Calculated properties

B₅N₃PAs [Imm2], +4.5% biaxial strain in the (100) plane, other dimensions held by PET-OMAD-S (machine-learned potential) => ΔE vs. the undeformed cell 57.47 meV atom⁻¹, mean in-plane normal stress in the tension-positive convention 22.63 GPa
MnFe₂Ni [I4/mmm], +1% biaxial strain in the (001) plane by DFT (r2SCAN) (remark: doubtful: it relaxed to a cell whose proportions differ from the given one's by over 8%) => density of states N(E) averaged over approximately E_F ± 0.2 eV 0.737 states/eV per atom, average band velocity magnitude at E_F 3.731 10⁵ m/s, spin polarization around the Fermi energy -56.70 %, maximum local spin moment 3.553 Bohr magnetons, ΔE vs. the undeformed cell 1.809 meV atom⁻¹, mean in-plane normal stress in the tension-positive convention 2.378 GPa
InGa₃Al₂Sb₆ [P3m1] by PET-OMat-S (machine-learned potential) => G_VRH 24.50 GPa, Hill-averaged Young's modulus 61.59 GPa, elastic stiffness constant C11 76.24 GPa, elastic stiffness constant C12 28.42 GPa, elastic stiffness constant C13 20.07 GPa, elastic stiffness constant C33 90.51 GPa
NdNi4Ag [F-43m] by OFR2 => V/N 14.0 Å3/atom
Na₂AsH [I4mm] by PET-OMAD-S (machine-learned potential) => B_0 20 GPa
Li2MgZnH6 [R3], at 3 GPa by DFT (PBEsol) (remark: without LO-TO splitting) => ω_max(Γ) 1485 cm-1
HfTiGe [I4/mmm] by HSE12s => lowest optical phonon frequency at Γ (imaginary shown as negative) 95.34 cm-1
MgNb₂O₆ [C2/m] by DFT (PBEsol) => mean Nb-site bond distance (CN = 5) 1.957 Å
Y₅Co₄Cu [P4/mmm], on the lattice of Sc5Co4Cu by DFT (r2SCAN) (remark: doubtful) => density of states N(E) averaged over approximately E_F ± 0.2 eV 0.518 states/eV per atom
AuGaTe₂ [I-42d], +3.6% uniaxial strain along [110] by MACE-MPA-0 (machine-learned potential) => ΔE vs. the undeformed cell 5.001 meV atom⁻¹, σ_uniaxial (tensile > 0) 1.426 GPa
SrTe [P6₃/mmc], -1.2% uniaxial strain along [11-20] by vdW-DF-cx => calculated E_gap 1.91 eV; vs experiment: unstrained SrTe (Fm-3m): smallest direct gap 3.6 eV (optical spectroscopy)
Pb2CdSn3S6 [C2/m] by SevenNet-l3i5 (machine-learned potential) => formation energy from the elements -0.47 eV/atom